Computed values

PdAuSn₈ (C222), ε_biax = -1% in the (001) plane | PET-OMAD-S (machine-learned potential) | volume 23.9 Å³/atom
PdCo (R-3m), -2.25% biaxial strain in the (0001) plane | MACE-MPA-0 (machine-learned potential) (remark: not the ground state) | volume 13.0 Å³/atom
AgO2 (Fd-3m) | MACE-MPA-0 (machine-learned potential) | volume 16.1 Å³/atom
BaZnF₄ (Cmc2₁) | r2SCAN | volume 14.8 Å³/atom [measured: volume 14.72 Å³/atom (113 K, diffraction)]
Mg₂Ni₃Ga (R3̄m), under uniaxial strain of +3% in the [11̄00] direction | SevenNet-l3i5 (machine-learned potential) | volume 14.1 Å³/atom
Sr2TiLaO6 (Fm-3m) | MACE-MPA-0 (machine-learned potential) | volume 15.6 Å³/atom
Pb₂ZrSnO₆ (P4mm), ε_biax = -2.25% in the (100) plane | PET-OMat-S (machine-learned potential) | volume 14.2 Å³/atom
beta-cristobalite SiO₂ (Fd3̄m) | PET-MAD-S 1.6 (machine-learned potential) | volume 16.9 Å³/atom [measured: volume 15.04 Å³/atom (diffraction)]
MnFePd₆ (Fm3̄m), ε_biax = +1.5% in the (001) plane | PBEsol | volume 14.3 Å³/atom
CuPt-ordered InP₀.₅As₀.₅, P = 1 GPa | GFN1-xTB (tight binding) | volume 26.8 Å³/atom
Y₄Ti₃SnO₁₄ (R3̄m) | PBEsol | volume 11.8 Å³/atom
In2GeSiO7 (Cm) | SevenNet-0 (machine-learned potential) | volume 12.9 Å³/atom
W₆NiZn (Pm3̄) | PBE | volume 15.2 Å³/atom
Hf₂ZrC₃ (P2/m) | PBEsol | volume 12.4 Å³/atom
ordered NbAs₀.₅P₀.₅ (Imm2), ε_biax = -1% in the (001) plane | PBE | volume 16.7 Å³/atom
rutile VO₂ (P4₂/mnm) | MACE-MPA-0 (machine-learned potential) (remark: doubtful: it relaxed to a cell whose proportions differ from the given one's by over 8%) | volume 10.3 Å³/atom [measured: volume 9.77 Å³/atom (diffraction)]